DFT results

compound & symmetry & case & theory & remark & result & observed \\
\hline
CrB$_2$ (chromium diboride) & No. 194 & - & PBEsol+DMFT & - & largest long-lived d-shell local moment in the paramagnetic state 0.168 Bohr magnetons; largest equal-time local magnetic moment of any d shell 1.859 Bohr magnetons; mass enhancement m*/m 1.215 & - \\
Ga$_7$As$_4$Sb$_3$ & No. 160 & - & BLYP & - & calculated band-gap energy 0.0 eV & - \\
ScGaAl & No. 187 & - & GGA-PBEsol & - & atomic volume 17 Å³/atom & - \\
AgLuZn & No. 189 & - & SevenNet-l3i5 (machine-learned potential) & doubtful: it relaxed to a cell whose proportions differ from the given one's by over 8% & atomic volume 20 Å³/atom & - \\
LaZrZn$_6$ & No. 187 & - & HISS+SOC & - & near-Fermi-level density of states (DOS, window half-width ≈ 0.2 eV) 0.401 states/eV per atom & - \\
BaMg$_2$SbBi & No. 156 & - & DFT-LDA & without LO-TO splitting & ω$_{max}$(Γ) 236 cm⁻¹ & - \\
CsRbK$_2$Au$_2$Sb$_2$ & No. 6 & -0.5% biaxial strain in the (001) plane & GGA-PBEsol & without LO-TO splitting & ω$_{max}$(Γ) 180 cm⁻¹ & - \\
K2ThI5Br & Cm & - & r2SCAN+D3(BJ) & doubtful: the cell and its end members may not have kept one structure & energy relative to the composition-weighted average of K$_2$ThI$_6$ and K$_2$ThBr$_6$ in their P$\bar{3}$1m forms 0.537 meV per atom & - \\
Ag$_2$SiSeTe$_2$ & No. 36 & - & GGA-PBEsol & doubtful: the gap is so narrow that the bands may be inverted & m$_h$* (harmonic average over directions) 0.492 mₑ & - \\
CrSi$_2$ (chromium disilicide) & No. 139 & - & HSE & without LO-TO splitting & ω$_{max}$(Γ) 524 cm⁻¹ & CrSi2 (P6422): highest zone-centre phonon = 456 cm⁻¹ (single crystal, 295 K, circularly polarised Raman) \\
LaCuO$_2$ & No. 194 & - & GGA-PBEsol & - & atomic volume 18 Å³/atom & LaCuO2 (R-3m): volume = 18.10 Å³/atom (diffraction) \\
K$_2$FeGeTe$_4$ & No. 121 & -0.5% uniaxial strain along [001] & mTASK & - & net magnetic moment μ 0.5 Bohr magnetons per atom & - \\